Calculated properties

Within PBEsol, As(P)⁰ (site 2 of 2) in Ga6P4SbAs in C222 (cell size N_atoms = 48) is found to have a theoretical largest energy gap near the Fermi level of 0.732 eV and a theoretical electronic gap between occupied and empty levels of 0.732 eV. Within r2SCAN, H(i)⁰ in GeSi13 in C2 (cell size N_atoms = 56) is found to have a theoretical largest energy gap near the Fermi level of 0.603 eV and a theoretical electronic gap between occupied and empty levels of 0.000 eV. Hf substituting for Sc in LaLuSc2O6 in Imm2 (1 in 6) was studied in r2SCAN+rVV10, where its theoretical largest energy gap near the Fermi level equals 4.467 eV and its theoretical electronic gap between occupied and empty levels equals 0.000 eV. Within SCAN0, V(Na)⁰ in NaCaCoH6 in F-43m (cell size N_atoms = 36) (remark: doubtful) is found to have a theoretical largest energy gap near the Fermi level of 3.706 eV. CsGeBiBr6 in P312 was studied in HSE06, where its theoretical largest energy gap near the Fermi level equals 3.514 eV and its theoretical electronic gap between occupied and empty levels equals 3.514 eV. CdZn2SeTe2 in Cm was studied in HSE06, where its theoretical largest energy gap near the Fermi level equals 1.659 eV and its theoretical electronic gap between occupied and empty levels equals 1.659 eV. Within LDA, Ba substituting for Lu in LuPO4 in I41/a (1 in 4) is found to have a theoretical largest energy gap near the Fermi level of 4.604 eV and a theoretical electronic gap between occupied and empty levels of 0.120 eV. As measured, undoped LuPO4 (I41/amd) has a band gap of 8.27 eV (approximate value). Within HSE06, Au(In) in h-YInO3 (substitution level 1/6) is found to have a theoretical largest energy gap near the Fermi level of 2.328 eV and a theoretical electronic gap between occupied and empty levels of 2.328 eV. In the lab, undoped YInO3 (P63cm) shows a band gap of 3.8 eV (powder, diffuse reflectance edge). Within PBEsol, K2Cu4Nb2TeSe7 in Cm (pair in the far arrangement) is found to have a theoretical largest energy gap near the Fermi level of 1.308 eV and a theoretical electronic gap between occupied and empty levels of 1.308 eV. Within SCAN, Li(i)⁰ in portlandite (CaH2O2) (cell size N_atoms = 70) is found to have a theoretical largest energy gap near the Fermi level of 4.639 eV and a theoretical electronic gap between occupied and empty levels of 0.000 eV. Within r2SCAN, Tl(Si) (site 3 of 3) in orthorhombic BaSi2 in Pnma (substitution level 1/16) (remark: doubtful) is found to have a theoretical largest energy gap near the Fermi level of 0.275 eV. In experiments on undoped BaSi2 (Pnma), the band gap is 1.3 eV. Within AM05, V(Ag)⁰ in Rb2AgAuH6 in I4/mmm (cell size N_atoms = 40) is found to have a theoretical largest energy gap near the Fermi level of 1.397 eV and a theoretical electronic gap between occupied and empty levels of 0.000 eV. Cd substituting for Na in CsNaSe in P4/nmm (1 in 8) was studied in r2SCAN, where its theoretical largest energy gap near the Fermi level equals 2.039 eV and its theoretical electronic gap between occupied and empty levels equals 0.000 eV. Within r2SCAN+rVV10, Si(P) in K2P2O5F2 in C2/c (substitution level 1/8) is found to have a theoretical largest energy gap near the Fermi level of 4.525 eV and a theoretical electronic gap between occupied and empty levels of 1.181 eV. K2FeGeTe4 in I-42m was studied in HSE06, where its theoretical largest energy gap near the Fermi level equals 0.379 eV, its theoretical electronic gap between occupied and empty levels equals 0.379 eV and its largest on-site spin moment equals 3.574 μB. Within PBEsol+SOC, C substituting for O in ceria (CeO2) in Fm-3m (1 in 32) is found to have a theoretical largest energy gap near the Fermi level of 0.557 eV and a theoretical electronic gap between occupied and empty levels of 0.000 eV. When undoped CeO2 (Fm-3m) is measured, the band gap is 3.2 eV (approximate value). Sb(Te) (next to 1 Hg and 3 Zn) in HgZnSTe in P2 (8.33% Sb doping) was studied in HSE06+D3(BJ), where its theoretical largest energy gap near the Fermi level equals 1.089 eV and its theoretical electronic gap between occupied and empty levels equals 0.000 eV. Within HSE06, P(As) (site 1 of 6) in In5Ga3As8 in Pmm2 (substitution level 1/16) is found to have a theoretical largest energy gap near the Fermi level of 0.630 eV and a theoretical electronic gap between occupied and empty levels of 0.630 eV. C(I)⁰ in Y2CI2 in R-3m (cell size N_atoms = 35) was studied in r2SCAN+D3(BJ), where its theoretical largest energy gap near the Fermi level equals 0.460 eV and its theoretical electronic gap between occupied and empty levels equals 0.000 eV. Within HSE12, Sr(Ca) in a sheet of CaHI (12.5% Sr doping) is found to have a theoretical largest energy gap near the Fermi level of 5.151 eV and a theoretical electronic gap between occupied and empty levels of 5.151 eV. V(Ge)⁰ in Cs2Hg3Ge2S8 in P-1 (cell size N_atoms = 30) was studied in evGW@r2SCAN, where its theoretical largest energy gap near the Fermi level equals 3.162 eV and its theoretical electronic gap between occupied and empty levels equals 3.162 eV. Within HSE06, H(i)⁰ in Pb8SSe3Te4 in R-3m (cell size N_atoms = 32) is found to have a theoretical largest energy gap near the Fermi level of 0.739 eV and a theoretical electronic gap between occupied and empty levels of 0.000 eV. Mo substituting for Al in chalcopyrite CuAlS2 in I-42d (1 in 8) was studied in r2SCAN, where its theoretical largest energy gap near the Fermi level equals 0.338 eV and its theoretical electronic gap between occupied and empty levels equals 0.338 eV. When undoped CuAlS2 (chalcopyrite, I-42d) is measured, the band gap is 3.5 eV. Ga(Si) in beta-KSiH3 (substitution level 1/8) was studied in HSE06, where its theoretical largest energy gap near the Fermi level equals 1.349 eV, its theoretical electronic gap between occupied and empty levels equals 1.349 eV, its total magnetization of the cell equals 1 μB and its largest on-site spin moment equals 0.045 μB.